Calculated properties

Experimentally, unstrained SiC (3-layer polytype, F-43m) has a highest zone-centre phonon of 795 cm⁻¹ (Raman). With GGA-PBEsol, we obtain for wurtzite silicon carbide (biaxial ε_∥ = +0.75%, (0001) plane) (remark: without LO-TO splitting) an ω_max(Γ) of 822 1/cm.
With rigid-ion Morse (force field), we obtain for orthorhombic ordered Sn0.25Ge0.25Si0.5O2 in Cmm2 (remark: without LO-TO splitting) an ω_max(Γ) of 985 1/cm.
Calculations on tetragonal V2CN in P4/mmm (biaxial ε_∥ = -2.4%, (110) plane) with PET-OMat-S (machine-learned potential) (remark: without LO-TO splitting) yield an ω_max(Γ) of 681 1/cm.
Calculations on Cd4SSe2Te in P3m1 with GGA-PBEsol (remark: without LO-TO splitting) yield an ω_max(Γ) of 269 1/cm.
With Stillinger-Weber (force field), we obtain for trigonal Zn3Cd3S5Te in P3m1 (remark: without LO-TO splitting) an ω_max(Γ) of 441 1/cm.
Calculations on trigonal ordered Sc0.5Ga0.5N in P3m1 with GGA-PBEsol (remark: without LO-TO splitting) yield an ω_max(Γ) of 617 1/cm.
Experimentally, unstrained InSb (zincblende, F-43m) has a highest zone-centre phonon of 179.6 cm⁻¹ (300 K, polarized micro-Raman). Calculations on wurtzite indium antimonide in P63mc (biaxial ε_∥ = +1.6%, (0001) plane) with PBE+D3(BJ) (remark: without LO-TO splitting) yield an ω_max(Γ) of 169 1/cm.
Calculations on rhombohedral ScBi2AlO6 (scandium bismuth aluminum oxide) in R3 with SevenNet-l3i5 (machine-learned potential) (remark: without LO-TO splitting) yield an ω_max(Γ) of 578 1/cm.
Calculations on rhombohedral La2CrVO6 (lanthanum chromium vanadium oxide) in R-3 with MACE-MPA-0 (machine-learned potential) (remark: not the ground state; without LO-TO splitting) yield an ω_max(Γ) of 662 1/cm.
With GGA-PBEsol, we obtain for trigonal ordered Cd0.5Hg0.5S0.5Se0.5 in P3m1 (uniaxial strain ε = -1.6% along [0001]) (remark: without LO-TO splitting) an ω_max(Γ) of 261 1/cm.
Calculations on tetragonal Li2TaSe2 (lithium tantalum selenide) in P-4m2 with SevenNet-0 (machine-learned potential) (remark: without LO-TO splitting) yield an ω_max(Γ) of 484 1/cm.
Experiment gives CdGa2S4 (I-4) a highest zone-centre phonon of 367 cm⁻¹ (infrared reflectivity). With PET-OMat-S (machine-learned potential), we obtain for cubic cadmium thiogallate (CdGa2S4) in Fd-3m (remark: without LO-TO splitting) an ω_max(Γ) of 371 1/cm.
With MACE-MPA-0 (machine-learned potential), we obtain for tetragonal NbSnC2 (niobium tin carbide) in P-4m2 (remark: without LO-TO splitting) an ω_max(Γ) of 413 1/cm.
In experiments on NbC (Fm-3m), the zone-centre TO phonon is 17 THz (zone-centre optical mode, TO and LO not distinguished). With GGA-PBEsol, we obtain for rock-salt niobium monocarbide (remark: without LO-TO splitting) an ω_max(Γ) of 543 1/cm.
With LDA, we obtain for tetragonal intermetallic Ti2Ag in I4/mmm (uniaxial strain ε = -1.5% along [110]) (remark: without LO-TO splitting) an ω_max(Γ) of 300 1/cm.
Calculations on tetragonal CaPd2As2 (calcium palladium arsenide) in I4/mmm (biaxial ε_∥ = -4.5%, (001) plane) with PET-OMat-S (machine-learned potential) (remark: without LO-TO splitting) yield an ω_max(Γ) of 217 1/cm.